DFT results

Formula  Symmetry  Case  experimental value  Theory  Remark  Result
rock-salt silver chloride  #225  at 2 GPa  -  r2SCAN+D3(BJ)  -  harmonic average of the effective mass of holes over crystal directions 0.660 m₀
Pb3ZrTi2O9  #25  -0.8% biaxial strain parallel to (001)  -  PBE  -  longest O bond length in the first coordination shell 2.118 Å; (001) out-of-plane strain 2.183 %
Al6C3O2  #166  -  -  MACE-MPA-0 (machine-learned potential)  -  bulk modulus B 161 GPa
mercury thiogallate  #5  -  HgGa2S4 (defect chalcopyrite, I-4): density = 5 g/cm³  r2SCAN  -  lattice parameter along the a axis 7.899 Å; b-axis length 10.26 Å; cell length c 5.586 Å; crystal density 4.858 g/cc; nearest-neighbor distance averaged over all atoms 2.327 Å
Ta2NbW2C5  #166  -3% biaxial strain parallel to (0001)  -  PBEsol  -  atomic volume 10.3 Å³ per atom
BaNiO3-type barium titanium sulfide  -  -  volume = 22.92 Å³/atom (diffraction)  PBE  -  atomic volume 23.3 Å³ per atom
L10 NiFe  P4/mmm  -  -  PBEsol  -  lowest optical phonon frequency at Γ (imaginary shown as negative) 212.1 cm⁻¹
delafossite LaCuO2  -  +1.5% biaxial strain parallel to (0001)  -  HSE06+D3(BJ)  doubtful: the step to a band edge, which was taken from another method's bands, may not hold here  computed lowest direct bandgap 4.048 eV
Ga4NP3  R3m  -  -  r2SCAN  -  atomic volume 18.0 Å³ per atom
InAlPAs  Pmm2  +1% uniaxial strain along [100]  -  HSE06  -  computed band gap 1.84 eV
Li2AuP  P63/mmc  +2.4% biaxial strain in the (0001) plane  -  PBEsol  -  atomic volume 15.6 Å³ per atom
Sn2S3Se  Cm  P3m1 order  -  r2SCAN+rVV10  -  computed band gap 1.10 eV
Ru2Co  C2/c  -  -  optB88-vdW  -  atomic volume 12.8 Å³ per atom
MgSc2O4  I4/mmm  -  -  r2SCAN+rVV10  -  harmonic average of the effective mass of holes over crystal directions 1.076 m₀
Sr2RuSnO6  #12  +1% [100] uniaxial strain  -  PBEsol  -  atomic volume 12.7 Å³ per atom
NaMgSb  P4/nmm  on the lattice of NaMgBi  -  PBEsol  -  VRH shear modulus G 14.40 GPa; VRH-averaged elastic modulus E 35.72 GPa; elastic stiffness c11 56.57 GPa; elastic stiffness c12 2.91 GPa; elastic stiffness c13 11.29 GPa
Pb2ZrHfO6  #123  -  -  r2SCAN  -  computed lowest direct bandgap 2.787 eV
KLiTa2O6  #155  -  -  PBEsol  -  CBM effective mass 0.48 m₀
CaMnAsBr  #25  -  -  PBE  not the ground state; doubtful: it includes the strain energy of another functional's geometry  formation energy from the elements -0.68 eV per atom
AsSbCl3I3  #143  -  -  MACE-MPA-0+D3(BJ) (machine-learned potential)  without LO-TO splitting  maximum zone-center phonon frequency (no LO-TO splitting) 293 cm⁻¹
MnAu  #221  +0.5% [001] uniaxial strain  -  PBE  -  atomic volume 16.4 Å³ per atom
anatase hafnia  -  -  HfO2 (phase not stated): band gap = 6.0 eV (gate oxide)  GLLB-SC  -  computed band gap 7.60 eV
Si3Ge5  #215  -  -  PBE  -  crystal density 4.155 g/cc; nearest-neighbor distance averaged over all atoms 2.434 Å; lattice parameter along the a axis 5.634 Å; mean bond length between the Ge site and its 4 nearest neighbours 2.446 Å
BiVO3  P4mm  on the lattice of BiNiO3  -  PBE  -  nearest-neighbor distance averaged over all atoms 1.974 Å; mean bond length between the V site and its 5 nearest neighbours 1.916 Å
MoRu2Ir2Al4  #156  -  -  PBEsol  -  atomic volume 16.7 Å³ per atom
NaCl-type scandium arsenide  -  under biaxial strain of +2% in the (001) plane, other dimensions fixed  -  PBE  without LO-TO splitting  maximum zone-center phonon frequency (no LO-TO splitting) 232 cm⁻¹
Na3AsSe4  #114  -  -  PBE  -  atomic volume 25.8 Å³ per atom
strontium peroxide  #139  -  -  HSE06  -  computed lowest direct bandgap 4.678 eV
PdCo5  #187  +2.4% biaxial strain parallel to (11-20)  -  PBE  -  magnetic moment per atom 1.46 μ_B/atom
Sr2AgO4  #139  +1.5% [100] uniaxial strain  -  PBE  -  atomic volume 15.1 Å³ per atom
titanium(III) oxide  #163  -  -  PBEsol  doubtful: it includes the strain energy of another functional's geometry  ΔE (vs. Pnma phase) 101.1 meV/atom
CuMnF6  #102  -  -  r2SCAN  -  maximum local spin moment 3.020 Bohr magnetons